Calculated properties

At the LDA level, VNbC in P2/m shows a calculated band gap of 0.00 eV.
According to HSE06, cubic PbTiO3 in Pm-3m has a calculated band gap of 2.70 eV.
According to HSE06, rhombohedral scandium fluoride in R$\bar{3}$c has a calculated band gap of 8.84 eV.
According to HSE06@PBE, GeSbSe in Pnna (biaxial ε$_{∥}$ = +1.5%, (001) plane) has a calculated band gap of 1.16 eV.
According to HSE06, ScInAl$_{2}$N$_{4}$ in P3m1 (biaxial ε$_{∥}$ = -1.5%, (11$\bar{2}$0) plane) has a calculated band gap of 2.76 eV.
At the rev-vdW-DF2 level, Ba$_{2}$ZrTiS$_{6}$ in P$\bar{3}$m1 (biaxial ε$_{∥}$ = -1.2%, (11$\bar{2}$0) plane) shows a calculated band gap of 0.00 eV.
According to PBE, BaSr$_{2}$Zr$_{3}$O$_{9}$ in Cmmm has a calculated band gap of 3.25 eV.
According to HSE06@PBE, Cs2CdSe2O6 in R-3m (on the lattice of Rb2CdSe2O6) has a calculated band gap of 5.41 eV.
At the PBEsol level, ordered Ba0.5Sr0.5HfO3 in No. 123 ([001]–[110] shear strain: +4.5%) shows a calculated band gap of 3.47 eV.
At the HSE06@PBE level, niobium pentoxide in Cmmm (+2.4% [100] uniaxial strain, lateral dimensions fixed) shows a calculated band gap of 3.33 eV. Experiment gives unstrained Nb2O5 (phase not stated) a band gap of 3.4 eV (approximate).
At the PBEsol level, Ti2SiGe3 in C222 shows a calculated band gap of 0.00 eV.
According to HSE06, copper antimony disulfide in Pnma has a calculated band gap of 1.51 eV. As measured, CuSbS2 (Pnma) has an optical gap of 1.4 eV (taken as an indirect edge, at an unstated temperature, by diffuse reflectance, on a powder).